Task: estimate the EAM (force field) result for PtAuAg2 (space group R3m) (remark: without LO-TO splitting).
Answer: highest optical phonon frequency at Γ 165 cm^-1

Q: What does hybrid DFT (HSE06) give for Cs2MoCl5 (space group P4/mmm) (remark: not the ground state; without LO-TO splitting)?
A: The highest optical phonon frequency at Γ is 291 cm^-1.

Q: What does GFN1-xTB (tight binding) give for PbSiGe6 (space group I-4) (+2% biaxial strain in the (001) plane) (remark: without LO-TO splitting)?
A: The highest optical phonon frequency at Γ is 265 cm^-1.

Task: estimate the MACE-MPA-0 (machine-learned potential) result for Sc₂ZrZn (space group P4mm) (remark: without LO-TO splitting).
Answer: highest optical phonon frequency at Γ 168 cm^-1

Task: estimate the PET-OMat-S (machine-learned potential) result for PbZn3S4 (space group P-43m) (remark: without LO-TO splitting).
Answer: highest optical phonon frequency at Γ 283 cm^-1

Task: estimate the optB88-vdW result for NbIrSn (space group F4̄3m) (remark: without LO-TO splitting).
Answer: highest optical phonon frequency at Γ 192 cm^-1

Task: estimate the DFT (r2SCAN) result for ordered Hg₀.₂₅Zn₀.₇₅S₀.₅Se₀.₅ (space group Pm) (uniaxial strain ε = +2% along [100]) (remark: without LO-TO splitting).
Answer: highest optical phonon frequency at Γ 314 cm^-1

Q: What does DFT (r2SCAN) give for ordered Hg₀.₂Zn₀.₈Se₀.₆Te₀.₄ (space group Imm2) (remark: without LO-TO splitting)?
A: The highest optical phonon frequency at Γ is 216 cm^-1.

Task: estimate the r2SCAN+D3(BJ) result for SrTiSi₂O₇ (space group Cmcm) (remark: without LO-TO splitting).
Answer: highest optical phonon frequency at Γ 1260 cm^-1

Task: estimate the PET-OMat-S (machine-learned potential) result for V₈Au (space group I4/mmm) ((001) biaxial strain, ε = +1%) (remark: without LO-TO splitting).
Answer: highest optical phonon frequency at Γ 313 cm^-1

Q: What does DFT (r2SCAN) give for MgIrAgAl (space group F4̄3m) (at the lattice parameters of MgIrRhAl) (remark: without LO-TO splitting)?
A: The highest optical phonon frequency at Γ is 359 cm^-1.

Task: estimate the DFT (LDA) result for K₂HgSnTe₄ (space group I4̄2m) (remark: without LO-TO splitting).
Answer: highest optical phonon frequency at Γ 186 cm^-1

Q: What does DFT (PBEsol) give for TaNiGa (space group F-43m) (-2% biaxial strain in the (001) plane) (remark: without LO-TO splitting)?
A: The highest optical phonon frequency at Γ is 288 cm^-1.

Task: estimate the DFT (r2SCAN) result for BaPdTe₂ (space group I4̄m2) (remark: without LO-TO splitting).
Answer: highest optical phonon frequency at Γ 170 cm^-1

Q: What does PBEsol+D3 give for LiIn2AsTe2 (space group I-4m2) (remark: without LO-TO splitting)?
A: The highest optical phonon frequency at Γ is 374 cm^-1.

Task: estimate the r2SCAN+D3(BJ)-ATM result for CsCa2TaO5 (space group Immm) (remark: without LO-TO splitting).
Answer: highest optical phonon frequency at Γ 731 cm^-1

Task: estimate the DFT (PBEsol) result for KFeF₆ (space group R3̄m) (remark: without LO-TO splitting).
Answer: highest optical phonon frequency at Γ 665 cm^-1

Task: estimate the PET-OMat-S (machine-learned potential) result for ordered In₀.₅Ga₀.₅P₀.₇₅As₀.₂₅ (space group R3m) (remark: without LO-TO splitting).
Answer: highest optical phonon frequency at Γ 346 cm^-1

Task: estimate the DFT (LDA) result for SO2 (space group P212121) (remark: without LO-TO splitting).
Answer: highest optical phonon frequency at Γ 1232 cm^-1
Experiment gives SO2 (Aea2) a highest zone-centre phonon of 1322 cm⁻¹ (infrared absorption).

Task: estimate the PET-OMat-S (machine-learned potential) result for RbNaLiAs (space group R3m) (remark: without LO-TO splitting).
Answer: highest optical phonon frequency at Γ 297 cm^-1

Q: What does PET-MAD-S 1.6 (machine-learned potential) give for Hf₅BN₄ (space group I4/m) (6 GPa) (remark: without LO-TO splitting)?
A: The highest optical phonon frequency at Γ is 701 cm^-1.

Q: What does DFT (r2SCAN) give for InGa3P3Sb (space group R3m) (remark: without LO-TO splitting)?
A: The highest optical phonon frequency at Γ is 365 cm^-1.

Q: What does PET-OMat-S+D3(BJ) (machine-learned potential) give for SnZnSe₂ (space group R3m) (1 GPa) (remark: without LO-TO splitting)?
A: The highest optical phonon frequency at Γ is 241 cm^-1.

Q: What does HISS give for Co2AlSi (space group Fm-3m) (+1.6% biaxial strain in the (110) plane, other dimensions held) (remark: without LO-TO splitting)?
A: The highest optical phonon frequency at Γ is 370 cm^-1.

Task: estimate the SevenNet-l3i5 (machine-learned potential) result for YSn (space group Cmcm) (remark: without LO-TO splitting).
Answer: highest optical phonon frequency at Γ 154 cm^-1

Task: estimate the DFT (r2SCAN) result for Pd5ZnSe (space group P4/mmm) (remark: without LO-TO splitting).
Answer: highest optical phonon frequency at Γ 219 cm^-1

Q: What does r2SCAN+D3(BJ)-ATM give for ScTaO₄ (space group I4₁/a) (remark: without LO-TO splitting)?
A: The highest optical phonon frequency at Γ is 814 cm^-1.

Task: estimate the PET-OMat-S (machine-learned potential) result for RbLiSnCl₆ (space group P312) (remark: without LO-TO splitting).
Answer: highest optical phonon frequency at Γ 300 cm^-1

Q: What does hybrid DFT (HSE06) give for RuCoNiAl3 (space group P4mm) (-2% biaxial strain in the (110) plane) (remark: without LO-TO splitting)?
A: The highest optical phonon frequency at Γ is 443 cm^-1.

Q: What does PET-OMAD-S (machine-learned potential) give for MgLaScIn (space group F4̄3m) (remark: without LO-TO splitting)?
A: The highest optical phonon frequency at Γ is 209 cm^-1.

Task: estimate the PET-MAD-S 1.6 (machine-learned potential) result for MgLa₄Cu (space group P4/mmm) (remark: doubtful: it relaxed to a cell whose proportions differ from the given one's by over 8%; without LO-TO splitting).
Answer: highest optical phonon frequency at Γ 190 cm^-1

Q: What does HISS give for IrAgCu₂ (space group P4/mmm) (10 GPa) (remark: without LO-TO splitting)?
A: The highest optical phonon frequency at Γ is 249 cm^-1.